formula, space group, system, experiment, method, remark, result
Zn₂CaAs₂, #164, -, -, r2SCAN, -, hole effective mass (harmonic mean over directions) 0.181 m0
NbNaS₂, #194, -, -, r2SCAN, -, hole effective mass (harmonic mean over directions) 0.628 m0
rock salt sodium bromide, #225, -, "shear modulus 11.91 GPa (rock salt, 298 K, Hill average of single-crystal elastic constants, ultrasonic pulse), Young's modulus 28 GPa (cubic, polycrystal, 293 K), C11 39.7 GPa (cubic, single crystal, 300 K), C12 9.86 GPa (4.2 K)", PBE, -, hole effective mass (harmonic mean over directions) 1.054 m0; Voigt–Reuss–Hill shear modulus 11.24 GPa; Hill-averaged Young's modulus 28.27 GPa; elastic constant C11 38.47 GPa; elastic constant C12 9.88 GPa
rock salt strontium monoxide, #225, -, -, LDA, doubtful, hole effective mass (harmonic mean over directions) 0.805 m0
wurtzite BP, P63mc, at 4 GPa, -, WC, -, hole effective mass (harmonic mean over directions) 0.367 m0
lanthanum oxytelluride (La₂O₂Te), #139, +3% equibiaxial strain in (001), -, PBE, doubtful, hole effective mass (harmonic mean over directions) 0.535 m0
vacancy-ordered double perovskite cesium chlorostannate, #225, +0.5% equibiaxial strain in (001), -, AM05, doubtful, hole effective mass (harmonic mean over directions) 2.127 m0
Al₂GaP₂As, #156, -, -, PBEsol+D3(BJ), -, hole effective mass (harmonic mean over directions) 0.275 m0
zinc blende indium monophosphide, #216, under an applied pressure of 2 GPa, "InP (F-43m) at ambient pressure: shear modulus 34.3 GPa (isotropic average of measured elastic constants), C11 102.2 GPa (single crystal, 298 K), C12 57.6 GPa (single crystal, 298 K); InP (zincblende, F-43m) at ambient pressure: hole mass 0.6 m_e, Young's modulus 93.8 GPa (isotropic polycrystal average)", PBEsol, -, hole effective mass (harmonic mean over directions) 0.131 m0; Voigt–Reuss–Hill shear modulus 32.11 GPa; Hill-averaged Young's modulus 84.45 GPa; elastic constant C11 103.1 GPa; elastic constant C12 62.48 GPa
GaSrSiH, #156, -, -, PBE+D3(BJ), doubtful: the gap is so narrow that the bands may be inverted, hole effective mass (harmonic mean over directions) 0.544 m0
ZnMgO₂, #115, -1% equibiaxial strain in (100), -, PBEsol, -, hole effective mass (harmonic mean over directions) 0.824 m0; Voigt–Reuss–Hill shear modulus 40.81 GPa; Hill-averaged Young's modulus 111.5 GPa; energy relative to the unstrained structure 1.939 meV per atom; average in-plane stress (σ_xx + σ_yy)/2 (tensile > 0) -2.171 GPa
3C-carborundum, #216, "+4.5% biaxial strain parallel to (110), zero out-of-plane strain", "unstrained SiC (3C, F-43m): hole mass 0.45 m_e", PBEsol, -, hole effective mass (harmonic mean over directions) 0.485 m0; energy relative to the unstrained structure 68.90 meV per atom; average in-plane stress (σ_xx + σ_yy)/2 (tensile > 0) 21.89 GPa
AlGaN₂, #156, -, -, LDA, -, hole effective mass (harmonic mean over directions) 0.699 m0
antiperovskite Ca₃NSb, -, "+1.6% strain along the [001] axis, no transverse cell relaxation", -, TASK, -, hole effective mass (harmonic mean over directions) 0.275 m0
Mg₂BaSb₂, #164, -, -, rev-vdW-DF2, -, hole effective mass (harmonic mean over directions) 0.186 m0
Ga2AlAs2Sb, I-4m2, -, -, PBEsol, doubtful: the gap is so narrow that the bands may be inverted, hole effective mass (harmonic mean over directions) 0.068 m0
2H-aluminium nitride, -, -1% equibiaxial strain in (0001), -, PBE, -, hole effective mass (harmonic mean over directions) 0.764 m0; energy relative to the unstrained structure 3.134 meV per atom; average in-plane stress (σ_xx + σ_yy)/2 (tensile > 0) -4.681 GPa
zinc blende ZnTe, -, -, hole mass 0.6 m_e (zincblende), mBJ, -, hole effective mass (harmonic mean over directions) 0.304 m0
caesium hexachlorogermanate (Cs₂GeCl₆), #225, -, -, r²SCAN+rVV10, doubtful, hole effective mass (harmonic mean over directions) 1.805 m0
boron subphosphide (B₆P), #166, -, -, vdW-DF-C09, -, hole effective mass (harmonic mean over directions) 0.740 m0
BN, F-43m, -1% biaxial strain in the (111) plane, "unstrained BN (cubic, F-43m): Young's modulus 900 GPa (polycrystal, 298 K, binderless sintered, grain size 2-12 um); unstrained BN (zincblende, F-43m): shear modulus 410 GPa (ceramic, resonance ultrasound spectroscopy with micromechanics correction)", PBEsol, -, hole effective mass (harmonic mean over directions) 0.532 m0; Voigt–Reuss–Hill shear modulus 400.9 GPa; Hill-averaged Young's modulus 908.2 GPa; energy relative to the unstrained structure 4.073 meV per atom; average in-plane stress (σ_xx + σ_yy)/2 (tensile > 0) -11.12 GPa
Al₃GaAs₄, #115, -, -, PBE+D3(BJ), -, hole effective mass (harmonic mean over directions) 0.201 m0
CdZnTe2, P3m1, on the lattice of HgZnTe2, -, PBEsol, -, hole effective mass (harmonic mean over directions) 0.179 m0
HfSiS4, I41/amd, -, -, PBEsol, -, hole effective mass (harmonic mean over directions) 0.944 m0; Voigt–Reuss–Hill shear modulus 46.00 GPa; Hill-averaged Young's modulus 118.8 GPa; elastic constant C11 161.5 GPa; elastic constant C12 32.44 GPa
scheelite-type barium molybdate(VI), -, under an applied pressure of 12 GPa, -, LDA, doubtful, hole effective mass (harmonic mean over directions) 2.461 m0
AlScN₂, #115, +0.75% equibiaxial strain in (100), -, LDA, -, hole effective mass (harmonic mean over directions) 1.849 m0
SnGeO₄, #65, -, -, r2SCAN, -, hole effective mass (harmonic mean over directions) 1.369 m0
KLi3I4, Pm-3m, -, -, PBE+D3(BJ), -, hole effective mass (harmonic mean over directions) 0.738 m0; Voigt–Reuss–Hill shear modulus 11.99 GPa; Hill-averaged Young's modulus 29.77 GPa; maximum zone-centre vibrational frequency of the computational cell 207.4 cm-1; Poisson's ratio (Hill) 0.241; polycrystalline longitudinal sound velocity 3.049 km/s
InSc₂N₃, #139, "+1.5% biaxial strain parallel to (001), zero out-of-plane strain", -, r²SCAN+rVV10, doubtful, hole effective mass (harmonic mean over directions) 0.396 m0
B₂NP, #115, "-1.5% biaxial strain parallel to (001), zero out-of-plane strain", -, MS2, -, hole effective mass (harmonic mean over directions) 0.341 m0
TiSiC₂, #115, "+2% biaxial strain parallel to (110), zero out-of-plane strain", -, PBE, -, hole effective mass (harmonic mean over directions) 1.233 m0
zinc blende aluminum monophosphide, #216, +1% equibiaxial strain in (001), -, revPBE+D3, -, hole effective mass (harmonic mean over directions) 0.343 m0; energy relative to the unstrained structure 1.609 meV per atom; average in-plane stress (σ_xx + σ_yy)/2 (tensile > 0) 1.227 GPa